| Compound | Symmetry | System | Theory | Result | observed |
|---|---|---|---|---|---|
| Ga2NSb | P3m1, #156 | at the lattice parameters of Ga2NAs | revPBE+D3(BJ) | density of states within about 0.2 eV of the Fermi level 0.276 states/eV per atom; mean Fermi velocity 5.368 10⁵ m/s | - |
| Ge5C3 | Pm, #6 | - | GGA-PBEsol | mean distance from the C site to its 4 nearest neighbours 2.037 Å | - |
| ordered Sc0.5In0.5N | P4/mmm, #123 | - | GW (G₀W₀@PBE) | computed band gap 1.10 eV | - |
| Ge-IV | - | - | AM05 | density of states within about 0.2 eV of the Fermi level 0.195 states/eV per atom | - |
| TiNb3N4 | P-6m2, #187 | (0001) biaxial strain, ε = -3% | GGA-PBE | volume 10.1 Å³ per atom | - |
| KCrAs2S7 | C2 | - | GGA-PBEsol | lattice constant a 8.862 Å; lattice constant b 9.796 Å; lattice constant c 6.336 Å; density 2.838 g/cm³; mean distance to the nearest neighbour 2.303 Å; β of the conventional cell 98.14 ° | - |
| K3ZnH5 | I4/mcm | +1.5% biaxial strain in the (100) plane, other dimensions held | GGA-PBEsol | mean distance to the nearest neighbour 2.131 Å; shortest distance from Zn to its first shell of neighbours 1.648 Å; longest distance from Zn to its first shell of neighbours 1.648 Å | - |
| ordered Si0.5Ge0.5 | P-3m1, #164 | - | r²SCAN | bulk modulus 85 GPa | - |
| Fe5Y3GeO14 | P3, #143 | - | PBE+U | volume 12.6 Å³ per atom | - |
| InH2F | P4/mmm | - | PW91 | formation energy -0.68 eV per atom | - |
| Hf2ZrSe6 | - | sheet, -3% biaxial strain in its plane | GGA-PBEsol | work function 5.18 eV | - |
| NbP | I41md | - | r²SCANh | computed band gap 0.00 eV | band gap 0 eV (non-centrosymmetric tetragonal, metallic, no gap) |